## As3 Mg4 Rb1 (space group P4/mmm, #123)
SevenNet-0 (machine-learned potential) results
V/N: 26.6 Å3/atom

## Ra2SrCd6As6 (space group P-31m)
r²SCAN results
V/N: 28.0 Å3/atom

## Bi2 Mg1 O6 (space group P42/mnm, #136)
GGA-PBEsol results
V/N: 12.8 Å3/atom

## Au3 Mn1 (space group P63/mmc, #194)
SevenNet-l3i5 (machine-learned potential) results
remark: not the ground state
V/N: 17.0 Å3/atom

## AgSb2F12 (space group P-1)
r²SCAN+D3(BJ) results
V/N: 14.1 Å3/atom
lab value: volume 14.65 Å³/atom (diffraction)

## Sc2Se2Te (space group Immm)
r²SCAN results
V/N: 27.0 Å3/atom

## Cu1 O1 (space group P42/mmc, #131)
SevenNet-0 (machine-learned potential) results
V/N: 11.1 Å3/atom
lab value: Cu1 O1 (C2/c): volume 10.13 Å³/atom (diffraction)

## CdGaNO (space group Pca21)
HSE results
V/N: 13.4 Å3/atom

## C1 Ge2 Si9 Sn2 (space group Cm, #8)
HSE results
V/N: 20.3 Å3/atom

## C3 Ca3 Te1 (space group P-6m2, #187)
GGA-PBEsol results
V/N: 19.9 Å3/atom

## Cu1 Si4 Zr2 (space group Cmcm, #63)
PET-OMat-S (machine-learned potential) results
V/N: 16.1 Å3/atom

## gamma-TaNO
SevenNet-l3i5 (machine-learned potential) results
V/N: 13.8 Å3/atom
lab value: volume 13.51 Å³/atom (diffraction)

## Na2 O3 Pt1 (space group C2/m, #12)
MACE-MPA-0+D3(BJ) (machine-learned potential) results
V/N: 11.4 Å3/atom
lab value: Na2 O3 Pt1 (C2/c): volume 11.23 Å³/atom (diffraction)

## As3 Cd4 P5 (space group P1, #1)
GGA-PBEsol results
V/N: 24.4 Å3/atom

## Cu8 Rh2 Ta1 Ti1 (space group P-4m2, #115)
PET-OMat-S (machine-learned potential) results
V/N: 12.9 Å3/atom

## NdY3S6 (space group P21/m)
MACE-MPA-0+D3(BJ) (machine-learned potential) results
V/N: 23.1 Å3/atom

## TaRh2 (space group Cmcm)
r²SCAN results
V/N: 15.0 Å3/atom

## La5Ag4Sn (space group P4/mmm)
PET-OMat-S (machine-learned potential) results
V/N: 28.7 Å3/atom

## Nb1 P1 Ti2 (space group Cmcm, #63)
GGA-PBEsol results
V/N: 15.2 Å3/atom

## HgMg3Te4 (space group Cm)
GGA-PBEsol results
V/N: 33.7 Å3/atom

## Cd1 Hg4 Se2 Te3 (space group R3m, #160)
GGA-PBEsol results
V/N: 32.3 Å3/atom

## A15 V3Ni
SevenNet-0 (machine-learned potential) results
V/N: 12.8 Å3/atom

## Al1 Cu2 In2 Ni2 (space group Amm2, #38)
r²SCAN results
V/N: 14.1 Å3/atom

## FeNi4 (space group I4/m)
EAM (force field) results
V/N: 11.0 Å3/atom